Compound	Space group	Case	measured	Functional	Remark	Result
MgZnO2	P-4m2	neutral H interstitial, 32-atom cell	-	DFT-LDA	-	maximum atomic displacement in the host lattice 0.282 Å
cubic thallium monoiodide	-	-	TlI (Cmcm): formation enthalpy -30 kcal/mol, or -0.65 eV/atom	DFT (PBEsol)	-	formation energy -0.72 eV per atom
CoNi₂Al₃(10-10) surface	P-3m1	14.0 Å thin film	-	DFT (PBEsol)	-	mean nearest-neighbour distance 2.412 Å; film thickness measured between the outermost atomic centers 12.70 Å; minimum distance between any two atoms 2.306 Å
In5Al3P4As4	P1	Sn substituting for In (site 2 of 5), 1 in 10	-	DFT (r2SCAN)	-	calculated largest eigenvalue gap in the neighborhood of the Fermi level 0.974 eV; calculated highest occupied to lowest unoccupied eigenvalue gap 0.000 eV
Ba₂ZrSnO₆	P4/mmm	neutral H interstitial, 30-atom host supercell	-	DFT (r2SCAN)	-	maximum atomic displacement in the host lattice 0.165 Å
CaZnO₂	P3m1	Cu-for-Ca substitution (site 1 of 3), site fraction 1/12	-	DFT (PBEsol)	-	total magnetic moment per cell 1 μ_B; largest atomic spin magnetic moment 0.553 μ_B
PbFCl	Pmmn	Se substituting for F, under -2% of biaxial strain in the (100) plane, 1 in 8	-	DFT (PBE)	doubtful: it includes the strain energy of another functional's geometry	substitution energy 5.86 eV
ordered Zr₀.₅Ti₀.₅O₂	C2/m	-	ZrTiO4 (alloy, Pbcn): formation enthalpy -2024 kJ/mol, or -3.496 eV/atom (298.15 K, oxide-melt solution calorimetry)	MACE-MPA-0+D3(BJ) (machine-learned potential)	-	formation energy -3.35 eV per atom
TiNiSi₂(100) surface	Pmn2₁	7.6 Å thin film	-	DFT-LDA	-	average DOS within approximately ±0.2 eV of the Fermi level 0.472 states/eV per atom
GaAlNAs	P3m1	neutral As vacancy (next to 3 Al and 1 Ga), relative to the pure elements, supercell of 32 atoms	-	DFT-LDA	doubtful: it includes the strain energy of another functional's geometry	defect formation energy 1.62 eV
C49-titanium disilicide(001) surface	-	3.6 Å thin film	-	DFT (PBEsol)	doubtful	average DOS within approximately ±0.2 eV of the Fermi level 0.651 states/eV per atom
β-trisilicon tetranitride	-	C-for-N substitution (site 2 of 2), site fraction 1/16	undoped Si3N4 (amorphous): band gap 5.0 eV (stoichiometric)	HSE06@PBE	-	calculated largest eigenvalue gap in the neighborhood of the Fermi level 2.425 eV; calculated highest occupied to lowest unoccupied eigenvalue gap 1.717 eV; total magnetic moment per cell 1 μ_B; largest atomic spin magnetic moment 0.228 μ_B